First-principles data

With GGA-PBEsol, we obtain for HfRuPdSi2 in I-4m2, No. 119 an elastic constant C33 of 353.2 GPa, an elastic constant C44 of 74.22 GPa, an isotropically averaged Drude plasma energy of 4.922 eV, an in-plane Drude plasma frequency of 4.217 eV, a Drude ħω_p (c-axis component) of 6.092 eV and a direction-averaged ρλ of 12.68 10⁻¹⁶ Ω m².
Calculations on PtNiAl3 in P3m1 with GGA-PBEsol yield an elastic constant C33 of 317.1 GPa, an elastic constant C44 of 82.82 GPa, an isotropically averaged Drude plasma energy of 5.339 eV, an in-plane Drude plasma frequency of 5.757 eV, a Drude ħω_p (c-axis component) of 4.384 eV and a direction-averaged ρλ of 15.68 10⁻¹⁶ Ω m².
Calculations on ZrRuNiSi2 in I-4m2 with GGA-PBEsol yield an elastic constant C33 of 338.8 GPa, an elastic constant C44 of 97.15 GPa, a Poisson's ratio (Hill) of 0.285, a longitudinal wave speed cL in a polycrystal of 6.790 km/s, a polycrystalline transverse sound velocity of 3.721 km/s and a Debye temperature derived from elastic moduli of 508.9 K.
With GGA-PBEsol, we obtain for MoSi3C4 in P3m1, No. 156 an elastic constant C33 of 512.2 GPa, an elastic constant C44 of 108.3 GPa, a Poisson's ratio (Hill) of 0.238, a longitudinal wave speed cL in a polycrystal of 9.770 km/s, a polycrystalline transverse sound velocity of 5.730 km/s and a Debye temperature derived from elastic moduli of 852.5 K.
With GGA-PBEsol, we obtain for LuOF in R-3m an elastic constant C33 of 218.4 GPa, an elastic constant C44 of 86.63 GPa, a Poisson's ratio (Hill) of 0.306, a longitudinal wave speed cL in a polycrystal of 5.129 km/s, a polycrystalline transverse sound velocity of 2.712 km/s and a Debye temperature derived from elastic moduli of 390.7 K.
With GGA-PBE, we obtain for wurtzite BeS in P63mc an elastic constant C33 of 214.4 GPa, an elastic constant C44 of 55.29 GPa, a Poisson's ratio (Hill) of 0.216, a longitudinal wave speed cL in a polycrystal of 8.757 km/s, a polycrystalline transverse sound velocity of 5.273 km/s and a Debye temperature derived from elastic moduli of 711.9 K.
Calculations on B3N2As in I-4m2, No. 119 (+1.6% biaxial strain in the (001) plane) with GGA-PBEsol yield an elastic constant C33 of 479.3 GPa, an elastic constant C44 of 240.0 GPa, a strain energy Es of 6.937 meV/atom, a ⟨σ∥⟩ (tension positive) of 8.376 GPa, a Poisson's ratio (Hill) of 0.150 and a longitudinal wave speed cL in a polycrystal of 10.68 km/s.
Calculations on TiTaNbC3 in I4mm, No. 107 with GGA-PBEsol yield an elastic constant C33 of 686.7 GPa, an elastic constant C44 of 184.7 GPa, an isotropically averaged Drude plasma energy of 6.465 eV, an in-plane Drude plasma frequency of 6.447 eV, a Drude ħω_p (c-axis component) of 6.501 eV and a direction-averaged ρλ of 8.748 10⁻¹⁶ Ω m².
Calculations on ScInGaN3 in P3m1, No. 156 (+0.75% biaxial strain in the (0001) plane) with GGA-PBEsol yield an elastic constant C33 of 382.8 GPa, an elastic constant C44 of 92.74 GPa, a strain energy Es of 1.586 meV/atom, a Poisson's ratio (Hill) of 0.281, a longitudinal wave speed cL in a polycrystal of 6.958 km/s and a polycrystalline transverse sound velocity of 3.841 km/s.
Calculations on tetragonal CsAuCl3 perovskite with GGA-PBEsol yield an elastic constant C33 of 34.44 GPa, an elastic constant C44 of 4.78 GPa, a Poisson's ratio (Hill) of 0.313, a longitudinal wave speed cL in a polycrystal of 2.291 km/s, a polycrystalline transverse sound velocity of 1.195 km/s and a Debye temperature derived from elastic moduli of 129.5 K.
Calculations on ZrTaAl2 in P4/mmm, No. 123 with GGA-PBEsol yield an elastic constant C33 of 184.0 GPa, an elastic constant C44 of 114.3 GPa, an isotropically averaged Drude plasma energy of 5.321 eV, an in-plane Drude plasma frequency of 5.290 eV, a Drude ħω_p (c-axis component) of 5.382 eV and a direction-averaged ρλ of 11.14 10⁻¹⁶ Ω m².
Calculations on IrAgNiAl3 in P4mm, No. 99 with GGA-PBEsol yield an elastic constant C33 of 165.4 GPa, an elastic constant C44 of 86.03 GPa, an isotropically averaged Drude plasma energy of 5.372 eV, an in-plane Drude plasma frequency of 5.129 eV, a Drude ħω_p (c-axis component) of 5.828 eV and a direction-averaged ρλ of 14.68 10⁻¹⁶ Ω m².
Calculations on LaRuC in P4/nmm, No. 129 with r²SCAN yield an elastic constant C33 of 71.08 GPa, an elastic constant C44 of 11.63 GPa, an isotropically averaged Drude plasma energy of 3.343 eV, an in-plane Drude plasma frequency of 3.421 eV, a Drude ħω_p (c-axis component) of 3.180 eV and a direction-averaged ρλ of 14.67 10⁻¹⁶ Ω m².
Calculations on AgSn3 in P-6m2, No. 187 with GGA-PBEsol yield an elastic constant C33 of 102.2 GPa, an elastic constant C44 of 9.70 GPa, an isotropically averaged Drude plasma energy of 7.736 eV, an in-plane Drude plasma frequency of 8.330 eV, a Drude ħω_p (c-axis component) of 6.385 eV and a direction-averaged ρλ of 9.597 10⁻¹⁶ Ω m².
Calculations on rutile zinc(II) fluoride in P42/mnm, No. 136 with GGA-PBEsol yield an elastic constant C33 of 198.5 GPa, an elastic constant C44 of 34.42 GPa and a Poisson's ratio (Hill) of 0.357. In the lab, ZnF2 (P42/mnm) shows a C33 of 192.2 GPa, a C44 of 39.5 GPa and a Poisson's ratio of 0.341 (rutile, 298 K, Hill average of single-crystal constants, ultrasonic pulse).
With r²SCAN, we obtain for RuIr in P4/mmm an elastic constant C33 of 601.9 GPa, an elastic constant C44 of 286.3 GPa, an isotropically averaged Drude plasma energy of 10.12 eV, an in-plane Drude plasma frequency of 10.16 eV, a Drude ħω_p (c-axis component) of 10.05 eV and a direction-averaged ρλ of 3.941 10⁻¹⁶ Ω m².
Calculations on Pt2CuAl in I-4m2 with r²SCAN yield an elastic constant C33 of 280.5 GPa, an elastic constant C44 of 37.06 GPa, an isotropically averaged Drude plasma energy of 5.963 eV, an in-plane Drude plasma frequency of 5.026 eV, a Drude ħω_p (c-axis component) of 7.493 eV and a direction-averaged ρλ of 10.60 10⁻¹⁶ Ω m².
Calculations on ZrHfC2 in P4/mmm with GGA-PBEsol yield an elastic constant C33 of 524.4 GPa, an elastic constant C44 of 163.9 GPa, a Poisson's ratio (Hill) of 0.205, a longitudinal wave speed cL in a polycrystal of 7.048 km/s, a polycrystalline transverse sound velocity of 4.292 km/s and a Debye temperature derived from elastic moduli of 608.6 K.
With GGA-PBEsol, we obtain for Zn2SSe in P-4m2 an elastic constant C33 of 98.01 GPa, an elastic constant C44 of 43.09 GPa, a Poisson's ratio (Hill) of 0.311, a longitudinal wave speed cL in a polycrystal of 4.853 km/s, a polycrystalline transverse sound velocity of 2.542 km/s and a Debye temperature derived from elastic moduli of 308.3 K.
Calculations on Pd2AuInSn in P3m1, No. 156 with GGA-PBEsol yield an elastic constant C33 of 206.1 GPa, an elastic constant C44 of 27.65 GPa, an isotropically averaged Drude plasma energy of 6.073 eV, an in-plane Drude plasma frequency of 6.668 eV, a Drude ħω_p (c-axis component) of 4.662 eV and a direction-averaged ρλ of 11.36 10⁻¹⁶ Ω m².
Calculations on wurtzite ZnS in P63mc with GGA-PBEsol yield an elastic constant C33 of 151.2 GPa, an elastic constant C44 of 28.33 GPa, a Poisson's ratio (Hill) of 0.313, a longitudinal wave speed cL in a polycrystal of 5.434 km/s, a polycrystalline transverse sound velocity of 2.833 km/s and a Debye temperature derived from elastic moduli of 352.6 K. In experiments on it, the C33 is 140 GPa (single crystal, ultrasonic), the C44 is 28.6 GPa and the Poisson's ratio is 0.31 (single crystal). In experiments on ZnS (F-43m), the longitudinal speed of sound is 5.4 km/s (from the elastic moduli and density). In experiments on ZnS (phase not stated), the Debye temperature is 336 K. In experiments on ZnS (sphalerite, F-43m), the transverse speed of sound is 2.56 km/s (mean value for mineral).
Calculations on zinc tin diphosphide in I-42d, No. 122 (on the lattice of ZnSnAs2) with GGA-PBEsol yield an elastic constant C33 of 77.05 GPa, an elastic constant C44 of 43.93 GPa, a Poisson's ratio (Hill) of 0.158, a longitudinal wave speed cL in a polycrystal of 4.649 km/s, a polycrystalline transverse sound velocity of 2.962 km/s and a Debye temperature derived from elastic moduli of 331.1 K. As measured, unstrained ZnSnP2 (chalcopyrite, I-42d) has a Debye temperature of 352 K.
Calculations on wurtzite GaN in P63mc (at 3 GPa) with GGA-PBEsol yield an elastic constant C33 of 400.0 GPa, an elastic constant C44 of 91.11 GPa, a Poisson's ratio (Hill) of 0.276, a longitudinal wave speed cL in a polycrystal of 7.468 km/s, a polycrystalline transverse sound velocity of 4.157 km/s and a Debye temperature derived from elastic moduli of 616.0 K. In experiments on GaN (P63mc) at ambient pressure, the longitudinal speed of sound is 7.8 km/s (from the single-crystal elastic constants), the transverse speed of sound is 4.444 km/s (single crystal, average of measured single-crystal elastic constants) and the Debye temperature is 600 K (298 K). In experiments on GaN (wurtzite, P63mc) at ambient pressure, the C33 is 398 GPa, the C44 is 105 GPa (single crystal, bulk) and the Poisson's ratio is 0.23.
Calculations on CsBiSe2 in R-3m, No. 166 with GGA-PBEsol yield an elastic constant C33 of 63.57 GPa, an elastic constant C44 of 23.24 GPa, a Poisson's ratio (Hill) of 0.269, a longitudinal wave speed cL in a polycrystal of 3.110 km/s, a polycrystalline transverse sound velocity of 1.748 km/s and a Debye temperature derived from elastic moduli of 180.4 K.
Calculations on Ti2NbCN2 in I4/mmm, No. 139 with r²SCAN yield an elastic constant C33 of 655.3 GPa, an elastic constant C44 of 177.6 GPa, an isotropically averaged Drude plasma energy of 6.421 eV, an in-plane Drude plasma frequency of 7.344 eV, a direction-averaged ρλ of 8.518 10⁻¹⁶ Ω m² and a ρλ perpendicular to the c-axis of 6.599 10⁻¹⁶ Ω m².
Calculations on ordered Hf0.5Zr0.25Ti0.25N in I-4m2, No. 119 with r²SCAN yield an elastic constant C33 of 571.3 GPa, an elastic constant C44 of 138.7 GPa, a Poisson's ratio (Hill) of 0.241, a longitudinal wave speed cL in a polycrystal of 7.027 km/s, a polycrystalline transverse sound velocity of 4.103 km/s and a Debye temperature derived from elastic moduli of 604.1 K.
With GGA-PBEsol, we obtain for AlBPSb in P3m1 (+0.8% uniaxial strain along [0001]) an elastic constant C33 of 217.1 GPa, an elastic constant C44 of 41.71 GPa, a strain energy Es of 0.814 meV/atom, an axial stress under uniaxial loading (tensile positive) of 1.701 GPa, a Poisson's ratio (Hill) of 0.228 and a longitudinal wave speed cL in a polycrystal of 6.385 km/s.
With GGA-PBEsol, we obtain for K2SrC2O6 in R-3m, No. 166 an elastic constant C33 of 53.56 GPa, an elastic constant C44 of 13.64 GPa, a Poisson's ratio (Hill) of 0.311, a longitudinal wave speed cL in a polycrystal of 5.027 km/s, a polycrystalline transverse sound velocity of 2.631 km/s and a Debye temperature derived from elastic moduli of 356.7 K.
With PW91, we obtain for AlB2As3 in I-4m2, No. 119 an elastic constant C33 of 203.7 GPa, an elastic constant C44 of 83.48 GPa, a Poisson's ratio (Hill) of 0.204, a HV (empirical estimate) of 11.31 GPa, a longitudinal wave speed cL in a polycrystal of 6.708 km/s and a polycrystalline transverse sound velocity of 4.092 km/s.
With GGA-PBEsol, we obtain for Ta2WIr in P4/mmm an elastic constant C33 of 433.8 GPa, an elastic constant C44 of 99.28 GPa, an isotropically averaged Drude plasma energy of 5.131 eV, an in-plane Drude plasma frequency of 5.176 eV, a Drude ħω_p (c-axis component) of 5.039 eV and a direction-averaged ρλ of 10.21 10⁻¹⁶ Ω m².
Calculations on AlBP2 in P-4m2, No. 115 with GGA-PBEsol yield an elastic constant C33 of 238.1 GPa, an elastic constant C44 of 87.70 GPa, a Poisson's ratio (Hill) of 0.235, a HV (empirical estimate) of 11.26 GPa, a longitudinal wave speed cL in a polycrystal of 9.030 km/s and a polycrystalline transverse sound velocity of 5.318 km/s.
Calculations on beryllium dichloride in P3121, No. 152 with GGA-PBEsol yield an elastic constant C33 of 67.27 GPa, an elastic constant C44 of 19.20 GPa, a longitudinal wave speed cL in a polycrystal of 4.358 km/s, a polycrystalline transverse sound velocity of 2.577 km/s and a Debye temperature derived from elastic moduli of 310.6 K.